First-principles data

We ran MACE-MPA-0 (machine-learned potential) on tetragonal PbGa (space group #119) and found that its volume is 26.7 Å³ per atom.
We ran r2SCAN meta-GGA on monoclinic InGaSiO4 (space group #12) and found that its volume is 14.5 Å³ per atom.
When trigonal GaB2N2P (space group #156) (P = 15 GPa) is calculated with PET-OMat-S (machine-learned potential), the volume is 9.2 Å³ per atom.
When rock-salt InTe (P = 4 GPa) is calculated with MACE-MPA-0 (machine-learned potential), the volume is 28.5 Å³ per atom. In the lab, InTe (Fm-3m) at ambient pressure shows a volume of 29.22 Å³/atom (diffraction).
We ran DFT (PBEsol) on MgNb2O6 (space group P-421m) and found that its volume is 11.5 Å³ per atom. Experiment gives MgNb2O6 (Pbcn) a volume of 11.31 Å³/atom (diffraction).
When rhombohedral VFeO3 (space group #155) is calculated with SevenNet-l3i5 (machine-learned potential), the volume is 10.6 Å³ per atom.
When Zr2NiZnAl2 (space group C2/m) (-1% biaxial strain in the (001) plane) is calculated with DFT (PBEsol), the volume is 16.3 Å³ per atom.
When wurtzite InN (space group #186) is calculated with DFT (PBE), the volume is 16.5 Å³ per atom. Experiment gives it a volume of 15.39 Å³/atom (diffraction).
We ran DFT (PBEsol) on cubic ordered InSb0.25As0.75 (space group #215) and found that its volume is 29.8 Å³ per atom.
When Zr3Ti3In2C2 (space group P-4m2) (+1.5% biaxial strain in the (001) plane) is calculated with DFT (PBEsol), the volume is 17.1 Å³ per atom.
We ran MACE-MPA-0 (machine-learned potential) on anatase-type SnO2 and found that its volume is 14.1 Å³ per atom. Measurements on SnO2 (P42/mnm) find a volume of 11.92 Å³/atom (diffraction).
We ran GFN1-xTB (tight binding) on fcc Cu (P = 5 GPa) and found that its volume is 13.2 Å³ per atom. Experimentally, Cu (Fm-3m) at ambient pressure has a volume of 11.81 Å³/atom (diffraction).